Calculated properties

Crystal; Symmetry; System; Method; Remark; Result; experimental value
zinc blende gallium(III) nitride; F-43m, #216; gallium-site tellurium, substituted fraction x = 1/16; BLYP+D3(BJ); -; "theoretical width of the largest electronic gap close to E_F 1.079 eV; theoretical HOMO-LUMO energy gap ΔE_HL 0.000 eV"; undoped GaN (zincblende, F-43m): band gap = 3.3 eV (0 K, direct)
LaZnPS; R-3m; neutral Zn vacancy, 32-atom cell; DFT-HSE06; doubtful: the moment doesn't fit the electron count, so bands are partly filled on this k-mesh; "theoretical width of the largest electronic gap close to E_F 1.043 eV; theoretical HOMO-LUMO energy gap ΔE_HL 0.000 eV; total magnetic moment per cell 1.5 μB; maximum spin magnetic moment on a single atom 0.166 μB"; -
MgAgGaSe3; Cm; -; DFT-HSE06; -; "theoretical width of the largest electronic gap close to E_F 1.283 eV; theoretical HOMO-LUMO energy gap ΔE_HL 1.283 eV"; -
Cu3Nb2O8; P-1, #2; copper-site gold (site 1 of 2), substituted fraction x = 1/6; DFT-r2SCAN; not the ground state; "theoretical width of the largest electronic gap close to E_F 0.939 eV; theoretical HOMO-LUMO energy gap ΔE_HL 0.000 eV"; Cu3Nb2O8 (P-1): band gap = 2.5 eV (film, 145 nm, 295 K, UV-vis absorption edge)
orthorhombic copper germanate; Pmma, #51; germanium-site nickel, substituted fraction x = 1/6; DFT-HSE06; "not the ground state; doubtful"; "theoretical width of the largest electronic gap close to E_F 1.687 eV; theoretical HOMO-LUMO energy gap ΔE_HL 0.470 eV; total magnetic moment per cell 2 μB; maximum spin magnetic moment on a single atom 1.989 μB"; undoped CuGeO3 (orthorhombic chain germanate, Pmma): band gap = 3.5 eV (optical absorption)
RaCuB2O5; C2; Cr substituting for Cu, 1 in 6; PBE0; doubtful; theoretical width of the largest electronic gap close to E_F 3.273 eV; -
CsRbHgTe; F-43m; neutral Rb vacancy, 32-atom cell; DD-RSH-CAM; -; "theoretical width of the largest electronic gap close to E_F 1.308 eV; theoretical HOMO-LUMO energy gap ΔE_HL 0.771 eV; total magnetic moment per cell 1 μB; maximum spin magnetic moment on a single atom 0.184 μB"; -
SnSb2Te4; R-3m, #166; antimony-site mercury, substituted fraction x = 1/8; DFT-HSE06; -; "theoretical width of the largest electronic gap close to E_F 0.611 eV; theoretical HOMO-LUMO energy gap ΔE_HL 0.000 eV"; -
rock salt lead(II) telluride; -; lead-site palladium, substituted fraction x = 1/16; TASK; doubtful; theoretical width of the largest electronic gap close to E_F 0.936 eV; undoped PbTe (rock salt, Fm-3m): band gap = 0.32 eV (300 K, earlier experiment)
YSc2In3N6; P4/mmm, #123; yttrium-site strontium, substituted fraction x = 1/4; DFT-HSE06; doubtful: the moment doesn't fit the electron count, so bands are partly filled on this k-mesh; "theoretical width of the largest electronic gap close to E_F 1.164 eV; theoretical HOMO-LUMO energy gap ΔE_HL 0.000 eV; total magnetic moment per cell 0.750 μB; maximum spin magnetic moment on a single atom 0.076 μB"; -
Ag2Ga2S3Te; C2, #5; sulfur-site arsenic (site 1 of 2), substituted fraction x = 1/12; DFT-PBEsol; doubtful; theoretical width of the largest electronic gap close to E_F 0.367 eV; -
CuInCl4; I-4, #82; neutral indium-on-copper antisite defect, 30-atom supercell; LAK; -; "theoretical width of the largest electronic gap close to E_F 1.761 eV; theoretical HOMO-LUMO energy gap ΔE_HL 1.761 eV"; -
Sb2OSSe; C2/m, #12; neutral vacant sulfur site, 30-atom supercell; HSE06+D3(BJ); -; "theoretical width of the largest electronic gap close to E_F 1.318 eV; theoretical HOMO-LUMO energy gap ΔE_HL 1.318 eV"; -
SnSiGe2; P-4m2, #115; -; r2SCAN50; -; "theoretical width of the largest electronic gap close to E_F 2.413 eV; theoretical HOMO-LUMO energy gap ΔE_HL 2.413 eV"; -
Rb3KH4; Pm-3m, #221; -; DFT-PBEsol; -; "theoretical width of the largest electronic gap close to E_F 2.391 eV; theoretical HOMO-LUMO energy gap ΔE_HL 2.391 eV"; -
Cd4Hg2S3Te3; P1; -; DFT-HSE06; -; "theoretical width of the largest electronic gap close to E_F 0.623 eV; theoretical HOMO-LUMO energy gap ΔE_HL 0.623 eV"; -
Cs4KCuO2Se; P4/mmm, #123; neutral cesium-on-potassium antisite defect, 36-atom supercell; DFT-PBEsol; -; "theoretical width of the largest electronic gap close to E_F 0.832 eV; theoretical HOMO-LUMO energy gap ΔE_HL 0.832 eV"; -
Cd3SnSe4; I-42m, #121; tin-site lead, substituted fraction x = 1/4; mBJ; -; "theoretical width of the largest electronic gap close to E_F 1.617 eV; theoretical HOMO-LUMO energy gap ΔE_HL 1.617 eV"; -
InSbCl6; P312, #149; -; HISS; -; "theoretical width of the largest electronic gap close to E_F 4.150 eV; theoretical HOMO-LUMO energy gap ΔE_HL 4.150 eV"; -
Lu2S2Te; Immm, #71; sulfur-site phosphorus, substituted fraction x = 1/10; DFT-HSE06; -; "theoretical width of the largest electronic gap close to E_F 1.591 eV; theoretical HOMO-LUMO energy gap ΔE_HL 0.421 eV; total magnetic moment per cell 1 μB; maximum spin magnetic moment on a single atom 0.453 μB"; -
In4Al3P2As5; P1, #1; neutral arsenic-on-aluminum antisite defect (next to 4 As), 28-atom supercell; DD-RSH-CAM; -; "theoretical width of the largest electronic gap close to E_F 0.480 eV; theoretical HOMO-LUMO energy gap ΔE_HL 0.480 eV"; -
Ga4Al3P7; R3; As substituting for P (site 3 of 3), 1 in 21; DFT-HSE06; -; "theoretical width of the largest electronic gap close to E_F 2.270 eV; theoretical HOMO-LUMO energy gap ΔE_HL 2.270 eV"; -
Cd4MnSe4Te; I-4, #82; tellurium-site arsenic, substituted fraction x = 1/4; HSE06+SOC; -; "theoretical width of the largest electronic gap close to E_F 1.029 eV; total magnetic moment per cell 18.99 μB; maximum spin magnetic moment on a single atom 4.453 μB; maximum absolute local orbital moment 0.087 μB"; -
Al2B4N5P; P1, #1; nitrogen-site carbon (site 2 of 3), substituted fraction x = 1/15; DFT (LDA); -; "theoretical width of the largest electronic gap close to E_F 1.467 eV; theoretical HOMO-LUMO energy gap ΔE_HL 0.000 eV"; -
CaCuPtO4; Imma, #74; oxygen-site fluorine (4-fold site), substituted fraction x = 1/16; DFT-HSE06; -; "theoretical width of the largest electronic gap close to E_F 1.051 eV; theoretical HOMO-LUMO energy gap ΔE_HL 0.419 eV; total magnetic moment per cell 3 μB; maximum spin magnetic moment on a single atom 0.702 μB"; -
BaBi2F12; P-1, #2; fluorine-site oxygen (site 4 of 6), substituted fraction x = 1/24; DSH; -; "theoretical width of the largest electronic gap close to E_F 6.501 eV; theoretical HOMO-LUMO energy gap ΔE_HL 6.501 eV; total magnetic moment per cell 1 μB; maximum spin magnetic moment on a single atom 1.021 μB"; -
BaSc2Se4O12; P-1, #2; neutral native selenium interstitial, 38-atom supercell; DFT-PBEsol; -; "theoretical width of the largest electronic gap close to E_F 2.312 eV; theoretical HOMO-LUMO energy gap ΔE_HL 2.312 eV"; -
SrCa3Sn4O12; Pm, #6; -; DD-r2SCANH; -; "theoretical width of the largest electronic gap close to E_F 5.235 eV; theoretical HOMO-LUMO energy gap ΔE_HL 5.235 eV"; -
AgGa2S3I; P1, #1; -; DFT-HSE06; -; "theoretical width of the largest electronic gap close to E_F 2.120 eV; theoretical HOMO-LUMO energy gap ΔE_HL 2.120 eV"; -
Ga2PAs; Pmc2_1, #26; -; DSH; -; "theoretical width of the largest electronic gap close to E_F 2.042 eV; theoretical HOMO-LUMO energy gap ΔE_HL 2.042 eV"; Ga2PAs (alloy, F-43m): band gap = 2.0 eV (300 K)
Sr2H2BrI; P4mm, #99; iodine-site tellurium, substituted fraction x = 1/8; HISS; -; "theoretical width of the largest electronic gap close to E_F 2.876 eV; theoretical HOMO-LUMO energy gap ΔE_HL 1.706 eV; total magnetic moment per cell 1 μB; maximum spin magnetic moment on a single atom 0.657 μB"; -
K2NaInP2; C2/c; neutral K vacancy, 24-atom cell; DFT-HSE06; -; "theoretical width of the largest electronic gap close to E_F 1.719 eV; theoretical HOMO-LUMO energy gap ΔE_HL 0.139 eV; total magnetic moment per cell 0.999 μB; maximum spin magnetic moment on a single atom 0.143 μB"; -